Li₂AuSn (F4̄3m, No. 216) (at 8 GPa) was studied in TPSS, where its density of states within about 0.2 eV of the Fermi level equals 0.230 states/eV per atom and its mean Fermi velocity equals 11.26 10⁵ m/s.
Within WC+SOC, rock-salt lanthanum monophosphide (at 4 GPa) is found to have a density of states within about 0.2 eV of the Fermi level of 0.129 states/eV per atom.
LaTe (P63/mmc) was studied in DFT-LDA (remark: doubtful), where its density of states within about 0.2 eV of the Fermi level equals 0.682 states/eV per atom.
Within DFT (PBEsol), AgAl₃ (P6₃/mmc, No. 194) (on the lattice of IrAl3) is found to have a density of states within about 0.2 eV of the Fermi level of 0.404 states/eV per atom.
Within DFT (PBEsol), L12 TiPd₃ (remark: doubtful) is found to have a density of states within about 0.2 eV of the Fermi level of 0.314 states/eV per atom.
Within DFT (PBEsol), Ru₂Si (P6̄2m, No. 189) is found to have a density of states within about 0.2 eV of the Fermi level of 0.741 states/eV per atom, a shear modulus (Hill average) of 110.0 GPa, a Young's modulus (Hill average) of 290.7 GPa, an elastic constant C11 of 402.4 GPa, an elastic constant C12 of 255.7 GPa and an elastic constant C13 of 182.9 GPa.
NiCuGa (P3m1, No. 156) was studied in r2SCAN meta-GGA, where its density of states within about 0.2 eV of the Fermi level equals 0.530 states/eV per atom, its mean Fermi velocity equals 5.034 10⁵ m/s, its shear modulus (Hill average) equals 45.15 GPa, its Young's modulus (Hill average) equals 122.9 GPa, its elastic constant C11 equals 196.8 GPa and its elastic constant C12 equals 119.3 GPa.
Within DFT (PBE), W₂CoB₂ (Immm, No. 71) is found to have a density of states within about 0.2 eV of the Fermi level of 0.473 states/eV per atom.
LaPt2B2C (I4/mmm) was studied in DFT (PBEsol), where its density of states within about 0.2 eV of the Fermi level equals 0.353 states/eV per atom, its Drude plasma energy (mean over directions) equals 4.897 eV, its Drude plasma energy (in the basal plane) equals 4.716 eV, its Drude plasma energy (along c) equals 5.239 eV, its resistivity times mean free path, ρλ (mean over directions) equals 12.44 10⁻¹⁶ Ω m² and its resistivity times mean free path, ρλ (in the basal plane) equals 13.52 10⁻¹⁶ Ω m².
Nb2CGa (P63/mmc) (on the lattice of Nb2CP) was studied in BLYP, where its density of states within about 0.2 eV of the Fermi level equals 0.406 states/eV per atom.
When ZrN (Fm-3m) is measured, the plasma energy is 7.35 eV (film, 295 K, Drude-Lorentz fit to published optical spectra). Within optB88-vdW, rock-salt zirconium(III) nitride (at 8 GPa) is found to have a density of states within about 0.2 eV of the Fermi level of 0.330 states/eV per atom, a mean Fermi velocity of 10.25 10⁵ m/s, a Drude plasma energy (mean over directions) of 8.854 eV and a resistivity times mean free path, ρλ (mean over directions) of 6.588 10⁻¹⁶ Ω m².
HfVMoC₂ (R3m, No. 160) (on the lattice of TiVMoC2) was studied in r2SCAN meta-GGA, where its density of states within about 0.2 eV of the Fermi level equals 0.288 states/eV per atom, its Drude plasma energy (mean over directions) equals 4.297 eV, its Drude plasma energy (in the basal plane) equals 4.308 eV, its Drude plasma energy (along c) equals 4.276 eV, its resistivity times mean free path, ρλ (mean over directions) equals 15.32 10⁻¹⁶ Ω m² and its resistivity times mean free path, ρλ (in the basal plane) equals 15.31 10⁻¹⁶ Ω m².
As measured, W (Im-3m) has a plasma energy of 6.2 eV (295 K, Drude fit). As measured, W (Im-3m) has a product of resistivity and mean free path of 10.1 10⁻¹⁶ Ω m² (film, by Fuchs' model, Fuchs-Sondheimer fit of resistivity against thickness). Within DFT-LDA, wolfram is found to have a density of states within about 0.2 eV of the Fermi level of 0.474 states/eV per atom, a mean Fermi velocity of 8.344 10⁵ m/s, a Drude plasma energy (mean over directions) of 8.098 eV and a resistivity times mean free path, ρλ (mean over directions) of 7.432 10⁻¹⁶ Ω m².
CaNi₂Si₂ (I4/mmm, No. 139) was studied in DFT (PBE), where its density of states within about 0.2 eV of the Fermi level equals 0.581 states/eV per atom.
Within r2SCAN meta-GGA, TaWMo₂ (Fm3̄m, No. 225) is found to have a density of states within about 0.2 eV of the Fermi level of 0.432 states/eV per atom, a shear modulus (Hill average) of 120.5 GPa, a Young's modulus (Hill average) of 314.6 GPa, an elastic constant C11 of 480.7 GPa, an elastic constant C12 of 164.3 GPa and an elastic constant C44 of 100.3 GPa.
Within DFT (PBEsol), RhRu₅ (P6̄m2, No. 187) is found to have a density of states within about 0.2 eV of the Fermi level of 0.878 states/eV per atom, a Drude plasma energy (mean over directions) of 7.915 eV, a Drude plasma energy (in the basal plane) of 8.143 eV, a Drude plasma energy (along c) of 7.439 eV, a resistivity times mean free path, ρλ (mean over directions) of 4.960 10⁻¹⁶ Ω m² and a resistivity times mean free path, ρλ (in the basal plane) of 4.815 10⁻¹⁶ Ω m².